{"formula": "BaPbF6", "sg": "No. 166", "xc": "DFT-PBEsol", "bulk modulus [GPa]": 52}
{"formula": "zincblende TaC", "xc": "DFT-PBEsol", "bulk modulus [GPa]": 236, "expt.": "TaC (Fm-3m): bulk modulus = 344 GPa (room-temperature experiment of Brown et al. 1966)"}
{"formula": "ZrSiO4", "sg": "No. 216", "xc": "DFT-PBEsol", "bulk modulus [GPa]": 107, "expt.": "ZrSiO4 (I41/amd): bulk modulus = 224.5 GPa (single crystal, isothermal)"}
{"formula": "ordered LiTa0.5Nb0.5S3", "sg": "No. 148", "xc": "SevenNet-l3i5 (machine-learned potential)", "bulk modulus [GPa]": 56}
{"formula": "Nb3Ti2N5", "sg": "I4/mmm", "xc": "PET-OMat-S (machine-learned potential)", "bulk modulus [GPa]": 281}
{"formula": "Pb2TiNbO6", "sg": "P4/mmm", "xc": "SevenNet-l3i5 (machine-learned potential)", "bulk modulus [GPa]": 161}
{"formula": "Sn3N4", "sg": "P31c", "xc": "DFT-r2SCAN", "bulk modulus [GPa]": 126, "expt.": "Sn3N4 (Fd-3m): bulk modulus = 158 GPa (powder, high-pressure X-ray diffraction in argon)"}
{"formula": "WN", "sg": "No. 194", "xc": "PET-OMat-S (machine-learned potential)", "bulk modulus [GPa]": 366, "expt.": "WN (P-6m2): bulk modulus = 342 GPa (powder, hydrostatic volume compression)"}